Computed values

compound	space group	case	theory	mean atomic volume [Å³/atom]	experimental value
Cr₂Mn₃Al	#123	-	revTPSS	11	-
ZrZnCuIn	#216	-	DFT-PBEsol	17	-
Ga4P3Sb	Amm2	-	GFN1-xTB (tight binding)	24	-
Na₂Ag₂TiSe₄	#21	-	DFT-PBEsol	25	-
L12 Mn3Ge	Pm-3m	+2% biaxial strain in the (001) plane	LAK	16	-
ScMo₅	#12	-	DFT-HSE06	16	-
BiSbTe3	P21/m	-	DFT-r2SCAN	37	-
K₃AgZn₂Se₄	#8	-	r2SCAN+rVV10+SOC	27	-
Pt₂RhAl	#123	-	optB86b-vdW	14	-
B2 CoFe	Pm-3m	-	MACE-MPA-0 (machine-learned potential)	12	volume = 11.66 Å³/atom (diffraction)
Zr2TiC	P-6m2	-	DFT-HSE06	17	-
Ca2FeO3	P-3m1	-	DFT-HSE06	12	-
Ti₃Ir₂CuGa₂Al	#38	-	SevenNet-0 (machine-learned potential)	15	-
LiMgTlO3	Imm2	-	DFT-PBEsol	11	-
InSn	#123	-	DFT-r2SCAN	27	-
Ta5Rh	Cmmm	-	optB88-vdW	17	-